HSE06 hybrid DFT run on TlMnSn₂Cl₈ in P-1 finished: highest Mn on-site moment magnitude within atom-centered spheres = 3.74 Bohr magnetons
HSE06 hybrid DFT run on wolframite-type iron(III) vanadate in P2/c finished: highest Fe on-site moment magnitude within atom-centered spheres = 3.96 Bohr magnetons [expt.: FeVO4 (P-1): ordered moment 4.51 μB (for Fe, the largest of three sites, along the ellipse's major axis, at 2 K, by neutron diffraction)]
HSE06 hybrid DFT run on Li₅VCl₈ in Cmmm finished: highest V on-site moment magnitude within atom-centered spheres = 1.76 Bohr magnetons
HSE06 hybrid DFT run on FrMnF₃ in R-3m finished: highest Mn on-site moment magnitude within atom-centered spheres = 4.26 Bohr magnetons
HSE06 hybrid DFT run on BaV₂SbO₈ in P-3 finished: highest V on-site moment magnitude within atom-centered spheres = 0.21 Bohr magnetons, highest Sb on-site moment magnitude within atom-centered spheres = 0.11 Bohr magnetons
HSE06 hybrid DFT run on Sr₃LaBi₄Cu₂O₁₂ in P1 finished: highest Cu on-site moment magnitude within atom-centered spheres = 0.66 Bohr magnetons
HSE06 hybrid DFT run on NaMg(SO₄)₂ in P-3m1 finished: highest O on-site moment magnitude within atom-centered spheres = 0.19 Bohr magnetons
HSE06 hybrid DFT run on CeAsTe in I4/mmm finished: highest Ce on-site moment magnitude within atom-centered spheres = 0.99 Bohr magnetons
HSE06 hybrid DFT run on CuCrO₃ in C2/m finished: highest Cr on-site moment magnitude within atom-centered spheres = 1.77 Bohr magnetons, highest Cu on-site moment magnitude within atom-centered spheres = 0.76 Bohr magnetons, highest O on-site moment magnitude within atom-centered spheres = 0.19 Bohr magnetons
HSE06 hybrid DFT run on CsIrPoO₆ in Imma finished: highest Ir on-site moment magnitude within atom-centered spheres = 0.82 Bohr magnetons
HSE06 hybrid DFT run on ZnCoP₂O₇ in P2₁/c finished: highest Co on-site moment magnitude within atom-centered spheres = 2.65 Bohr magnetons
HSE06 hybrid DFT run on FeIrO4 in P2/c finished: highest Fe on-site moment magnitude within atom-centered spheres = 3.96 Bohr magnetons, highest Ir on-site moment magnitude within atom-centered spheres = 0.75 Bohr magnetons
HSE06 hybrid DFT run on MnAl₂Sb₂(PO₄)₆ in P2₁/c finished: highest Mn on-site moment magnitude within atom-centered spheres = 4.34 Bohr magnetons
HSE06 hybrid DFT run on CoPdO₄ in P2₁/c finished: highest Co on-site moment magnitude within atom-centered spheres = 0.92 Bohr magnetons
HSE06 hybrid DFT run on LaCu₂F₆ in C2/m finished: highest Cu on-site moment magnitude within atom-centered spheres = 0.44 Bohr magnetons
HSE06 hybrid DFT run on LiGaV₄O₈ in I-4 finished: highest V on-site moment magnitude within atom-centered spheres = 1.47 Bohr magnetons
HSE06 hybrid DFT run on NaCoCrF₆ in P-31c finished: highest Co on-site moment magnitude within atom-centered spheres = 2.66 Bohr magnetons, highest Cr on-site moment magnitude within atom-centered spheres = 2.44 Bohr magnetons
HSE06 hybrid DFT run on Rb₂TmTe₃O₁₂ in R-3m (remark: 4f moments left out) finished: highest O on-site moment magnitude within atom-centered spheres = 0.10 Bohr magnetons
HSE06 hybrid DFT run on BaVO(H₂PO₄)(PO₄)·H₂O in P2₁/c finished: highest V on-site moment magnitude within atom-centered spheres = 0.72 Bohr magnetons, highest O on-site moment magnitude within atom-centered spheres = 0.10 Bohr magnetons
HSE06 hybrid DFT run on Y4NiCr3O12 in P-1 finished: highest Cr on-site moment magnitude within atom-centered spheres = 2.42 Bohr magnetons, highest Ni on-site moment magnitude within atom-centered spheres = 1.68 Bohr magnetons
HSE06 hybrid DFT run on Cs₃BaTc₂O₈ in P-3m1 finished: highest Tc on-site moment magnitude within atom-centered spheres = 0.65 Bohr magnetons
HSE06 hybrid DFT run on NaTlFe₂I₈ in C2/m finished: highest Fe on-site moment magnitude within atom-centered spheres = 3.88 Bohr magnetons, highest I on-site moment magnitude within atom-centered spheres = 0.13 Bohr magnetons
HSE06 hybrid DFT run on WP3O9 in Cc finished: highest W on-site moment magnitude within atom-centered spheres = 1.51 Bohr magnetons
HSE06 hybrid DFT run on Ag2FeInO4 in P-3m1 finished: highest Fe on-site moment magnitude within atom-centered spheres = 4.08 Bohr magnetons
HSE06 hybrid DFT run on La2ZnMnO6 in C2/m finished: highest Mn on-site moment magnitude within atom-centered spheres = 2.62 Bohr magnetons
HSE06 hybrid DFT run on AlB₁₂H₁₂ in P-1 finished: highest Al on-site moment magnitude within atom-centered spheres = 0.15 Bohr magnetons
HSE06 hybrid DFT run on SrCoAsO6 in P312 finished: highest Co on-site moment magnitude within atom-centered spheres = 1.65 Bohr magnetons
HSE06 hybrid DFT run on BaYCoMnO₅ in Cm finished: highest Mn on-site moment magnitude within atom-centered spheres = 3.49 Bohr magnetons, highest Co on-site moment magnitude within atom-centered spheres = 2.39 Bohr magnetons
HSE06 hybrid DFT run on K₂IrCl₄F₂ in C2/m finished: highest Ir on-site moment magnitude within atom-centered spheres = 0.52 Bohr magnetons
HSE06 hybrid DFT run on CsPb₂MoF₈ in P-1 finished: highest Mo on-site moment magnitude within atom-centered spheres = 1.75 Bohr magnetons
HSE06 hybrid DFT run on CsMo₃O₉ in C2/m finished: highest Mo on-site moment magnitude within atom-centered spheres = 0.10 Bohr magnetons
HSE06 hybrid DFT run on UOCl₂ in Pbam finished: highest U on-site moment magnitude within atom-centered spheres = 1.69 Bohr magnetons